First-principles data

According to HSE, actinium oxide in C2/m has a theoretical band gap E_g of 4.69 eV. According to DD-r2SCANH with spin-orbit coupling, LiZnSiB₆ in Cmce has a theoretical band gap E_g of 1.21 eV. According to HSE, Be₄Al₄C₂Se₃S₃ in Pmm2 has a theoretical band gap E_g of 2.08 eV. At the HSE level, PF3·2HF in P1 shows a theoretical band gap E_g of 7.58 eV. According to GW (G0W0 from r2SCAN), BaNbO₂N in P3₁ (start: r²SCAN) has a theoretical band gap E_g of 3.10 eV. When BaNbO2N (Pm-3m) is measured, the band gap is 2.0 eV (powder, diffuse reflectance). At the DD-r2SCANH with spin-orbit coupling level, Cs2TiMo3O12 in P321 shows a theoretical band gap E_g of 6.67 eV. According to r²SCAN, Cs₇Cu₃As₂ in P3̄m1 has a theoretical band gap E_g of 0.00 eV. According to DD-r2SCANH with spin-orbit coupling, BaPbV₂O₇ in P2₁/c has a theoretical band gap E_g of 5.11 eV. At the DD-r2SCANH with spin-orbit coupling level, GaHf₂TaO₈ in I4̄2m shows a theoretical band gap E_g of 5.89 eV. According to HSE, Ca2SnSiO4Br2 in P-1 has a theoretical band gap E_g of 4.78 eV. According to HSE, K₆NaGeVO₈ in P2₁ has a theoretical band gap E_g of 4.60 eV. At the r2SCANh level, NiPt₂O₆ in C2/c shows a theoretical band gap E_g of 2.10 eV. According to GW (G0W0 from r2SCAN), MgB2N2 in R-3m has a theoretical band gap E_g of 3.69 eV. According to HSE, lanthanum tantalate in Pna2₁ has a theoretical band gap E_g of 4.91 eV. According to HSE, TlIn₂I₃ in P3̄m1 has a theoretical band gap E_g of 1.48 eV. At the HSE level, BaPbW₂O₈ in I4̄ shows a theoretical band gap E_g of 4.91 eV. At the HSE level, Pd₂SnS₆ in P3̄m1 shows a theoretical band gap E_g of 1.12 eV. At the HSE level, Li₂AuTaTe₄ in P4̄2m shows a theoretical band gap E_g of 1.86 eV. At the r2SCAN+U level, Ba₂CuTeO₆ in Cmc2₁ shows a theoretical band gap E_g of 2.02 eV. At the HSE level, CdZn₂As₂ in I4₁/acd shows a theoretical band gap E_g of 0.79 eV. According to HSE, SiB₂S₃ in R3̄ has a theoretical band gap E_g of 0.00 eV. According to HSE, nitrogen trifluoride in P2₁3 has a theoretical band gap E_g of 9.31 eV. According to GW (G0W0 from r2SCAN), calcium orthovanadate in C2/m has a theoretical band gap E_g of 6.03 eV. In experiments on Ca3V2O8 (R3c), the optical gap is 3.5 eV (fundamental absorption boundary, optical absorption). According to HSE, Sr₄Zn₄Sn₁₈Ge in I4̄3m has a theoretical band gap E_g of 0.13 eV.